Crystal; Space group; System; Functional; Volume per atom [Å³/atom]; expt.
tetragonal AlNiY2O6; P4/mmm; external pressure of 4.5 GPa; DFT (PBE); 10; -
monoclinic NiRuGeSi; Pm; biaxial ε∥ = -2%, (001) plane; DFT (PBE); 13; -
corundum-type rhodium(III) oxide; -; biaxial ε∥ = +1%, (0001) plane; DFT (PBEsol); 11; -
wurtzite indium arsenide; P63mc; ε_[1-100] = -1%, uniaxial; GFN1-xTB (tight binding); 28; unstrained InAs (F-43m): volume = 27.79 Å³/atom (diffraction)